First-principles data

| crystal | symmetry | case | theory | result | measured |
|---|---|---|---|---|---|
| ZrNb5N6 | C2/m | - | MACE-MPA-0 (machine-learned potential) | formation energy -1.08 eV per atom | - |
| I6PtRbTl | F-43m, cubic | - | PET-OMat-S (machine-learned potential) | lowest optical phonon at the zone centre (negative if imaginary) -25.42 cm⁻¹ | - |
| CdSeMoO6 | - | sheet, +1.5% biaxial strain in its plane | rSCAN | electron affinity 5.22 eV | - |
| Al6As2InP5 | Imm2, orthorhombic | - | PET-MAD-S 1.6 (machine-learned potential) | volume 21.9 Å³ per atom | - |
| Al2O3 | R3m, rhombohedral | - | HSE06@PBE | calculated smallest direct gap 5.804 eV | Al2O3 (R-3c): band gap 8.8 eV |
| Mo3Se8W | Imm2, orthorhombic | - | GFN1-xTB (tight binding) | mean electron effective mass 1.07 electron masses | - |
| ReS8Ti3 | Pmm2, orthorhombic | - | DFT (PBE) | density of states within about 0.4 eV of the Fermi level 0.368 states/eV per atom | - |
| CoNi2RuSi8 | Cmmm, orthorhombic | external pressure of 8 GPa | DFT (PBE) | volume 13.0 Å³ per atom | - |